r2SCAN predicts that TiTaNi2Al4 (space group Pmm2, No. 25) has an average volume per atom of 14.3 Å³/atom.
PBEsol gives Zr4GeSi (space group P4/mcc, No. 124) a density of electronic states g(E) within roughly 0.4 eV on either side of the Fermi level of 0.579 states/eV per atom, a shear modulus (VRH average) of 89.82 GPa, a Hill-averaged Young's modulus of 219.5 GPa, a C11 of 227.8 GPa, a C12 of 75.71 GPa and a C13 of 83.81 GPa.
PET-OMat-S (machine-learned potential) gives the (100) surface of Rb2HgGeSe4 (space group I-4, No. 82) (3.9 Å film) a surface energy σ of 0.17 J m⁻².
HSE06 gives a Ga dopant on a Mg site (Ga_Mg) in Ca2MgO3 (space group P-3m1, No. 164) (1 in 4) a ΔE_sub of 4.13 eV.
HSE06 gives the (10-10) surface of cesium tin(IV) chloride (Cs2SnCl6) (space group P-3m1, No. 164) (6.2 Å film) a theoretical smallest direct gap of 4.367 eV. Experimentally, bulk Cs2SnCl6 (Fm-3m) has an optical gap of 4.89 eV (powder, diffuse reflectance).
HSE06 gives an Ag dopant on a Pt site (Ag_Pt) (site 3 of 5) in Pt12Ni3Cu (space group P4/mmm, No. 123) (8.33% Ag) (remark: doubtful: the cell isn't fully relaxed) a density of electronic states g(E) within roughly 0.4 eV on either side of the Fermi level of 0.543 states/eV per atom, a degree of spin polarisation around EF of -9.43 %, a total magnetic moment per cell of 6.851 μ_B and a largest local magnetic moment (spin contribution) of 1.446 μ_B.
r2SCAN predicts that a (100) thin film of LaAu3Al3 (about 9 Å thick (on the ordered crystal's own axes), with In for the outermost Al) has a theoretical bandgap energy of 0.00 eV.
LDA gives a neutral Al-on-As antisite (site 2 of 4) in Ga2Al3PAs4 (space group Imm2) (30-atom cell) a theoretical width of the largest electronic gap close to EF of 0.656 eV and a theoretical energy of the lowest unoccupied state relative to the highest occupied state of 0.000 eV.
PET-OMat-S (machine-learned potential) predicts that the (10-10) surface of Ag2Cr2TiSe6 (space group P-31m, No. 162) (5.4 Å film) has a surface energy σ of 0.50 J m⁻².
HSE06 gives a neutral vacant Hg site (Va_Hg) (site 1 of 3) in MgHg3ZnTe5 (space group Cm, No. 8) (30-atom cell, from the pure elements) (remark: doubtful: it includes the strain energy of another functional's geometry) an E_f of 2.31 eV.
r2SCAN gives the (001) surface of LiTiSi2O6 clinopyroxene (space group C2/c, No. 15) (5.0 Å film) an ionization energy of 5.87 eV.
HSE06 gives a neutral vacant Pt site (Va_Pt) (site 2 of 4) in Pt9Pd2Sb (space group P4/mmm, No. 123) (24-atom cell, from the pure elements) (remark: doubtful: it includes the strain energy of another functional's geometry) an E_f of 1.01 eV.
r2SCAN predicts that Ta3NbB4 (space group Pm-3m, No. 221) has a formation energy of -0.71 eV/atom.
r2SCAN predicts that a neutral N-on-Ge antisite in Ti5Ge3N (space group P63/mcm) (36-atom cell) has an average outward displacement of the defect's nearest neighbors of -0.063 Å and a largest host-atom relaxation distance of 0.338 Å.
HSE06 predicts that Ba substituting for K (site 1 of 2) in K2ScTlCl6 (space group R3) (1 in 8) (remark: doubtful: it includes the strain energy of another functional's geometry) has a ΔE_sub of -0.01 eV.
PBEsol gives Pt substituting for Ni (6-fold site) in CoPdNi2Si4 (space group Pm) (25% Pt) a density of electronic states g(E) within roughly 0.4 eV on either side of the Fermi level of 0.285 states/eV per atom.
LAK predicts that Pt3S2O2 (space group P4232, No. 208) (remark: doubtful: it includes the strain energy of another functional's geometry) has a ΔE_mix vs. Pm-3n Pt3O4 and Pm-3n Pt3S4 of 209.5 meV per atom.
PBEsol gives In5As4Sb (space group Imm2, No. 44) a formation energy of -0.16 eV/atom.
PBEsol predicts that the (001) surface of nickel diantimonide (NiSb2) (space group Pa-3, No. 205) (6.2 Å film) has a density of electronic states g(E) within roughly 0.2 eV on either side of the Fermi level of 0.321 states/eV per atom.
LDA predicts that the (100) surface of MgCu2Zn4 (space group I4/mmm, No. 139) (9.5 Å film) (remark: doubtful: it includes the strain energy of another functional's geometry) has a surface energy σ of 1.83 J m⁻².
r2SCAN+D3(BJ)-ATM gives the (010) surface of CuGe3As4 (space group Pmn21, No. 31) (13.3 Å film) a work function of 4.98 eV.
rMS-RPBEl predicts that the (11-20) surface of Zr4GeC2S (space group P-6m2, No. 187) (8.4 Å film) has a work function of 2.94 eV.
PBEsol+D3(BJ) gives the (110) surface of CsKSiH6 (space group F-43m, No. 216) (8.6 Å film) a theoretical smallest direct gap of 2.220 eV.
SevenNet-l3i5 (machine-learned potential) gives Be substituting for Ga (2-fold site) in FeGa3 (space group P42/mnm) (1 in 24) a ΔE_sub of 0.77 eV.